DFT results

* Tl₂SbF₅ (Cmcm, #63): HSE06 calculated least direct gap 4.54 eV
* FeB-type MnB (Pnma), transition: Curie: PBE linear response Curie-Weiss temperature by linear response 1199 K, magnon bandwidth by linear response 490 meV; vs experiment: Curie-Weiss temperature 579 K (from the paramagnetic susceptibility, on a polycrystal)
* Sc₃Fe₄AlGe (I2₁2₁2₁, #24): r2SCAN magnetic moment 0.78 μB per atom
* Ba2AuBi (Fm-3m): r2SCAN volume 36.4 Å³ per atom
* SrBiAs2 (C2/m): r2SCAN magnetic moment 0.00 μB per atom
* LiMoO2 (R-3m): r2SCAN+U density 5.53 g/cm³, energy above competing phases -40 meV/atom
* Ge4As2Te7 (R3m): r2SCAN+D4 formation energy 0.00 eV per atom
* LaLuS₃ (Cmcm, #63): r2SCAN formation energy -2.45 eV per atom
* La3Cu3As4 (R-3m): r2SCAN+rVV10 volume 21.9 Å³ per atom
* MnV₂O₇ (C2, #5): r2SCAN calculated least direct gap 1.92 eV
* KCu₂P₄ (I4/mmm, #139): r2SCAN magnetic moment 0.00 μB per atom
* SrYb₃F₈ (Pm-3m, #221): HSE06 magnetic moment 0.00 μB per atom
* Be₇BAs₃ (Amm2, #38): r2SCAN magnetic moment 0.00 μB per atom
* gamma-Be₂(BO₃)F: DD-r2SCANH excess of the least direct gap over the band gap by DD-r2SCANH 0.05 eV
* CaBi₂SeS₃ (R3m, #160): HSE06+D3 calculated band gap 1.50 eV
* MgS2 (Pnnm): HSEsol calculated band gap 2.99 eV
* Pb2MgTeO6 (C2/m): HSE06 calculated band gap 4.02 eV
* Hf₆Re (P6₃/mmc, #194): r2SCAN volume 21.5 Å³ per atom
* Tl2HgGeTe4 (I-42m): r2SCAN electronic permittivity by r2SCAN 14.16
* potassium fluoroformate (KCO₂F) (Cm, #8): PBE0 volume 16.2 Å³ per atom
* Cr₂VO₄ (I4₁md, #109): r2SCAN+U (remark: the magnetic order is undecided) largest atomic moment 2.56 μB, magnetisation 1.39 T, lead of parallel spins over the best other order 0.0 meV per magnetic atom
* Cs₁₂Fe₂Mo₄O₂₁ (P1, #1): r2SCAN+U calculated band gap 2.61 eV
* Cs3Au2N3 (C2/m): an optimally tuned hybrid with spin-orbit coupling calculated band gap 2.47 eV
* TiBi₂ (Fddd, #70): r2SCAN formation energy -0.16 eV per atom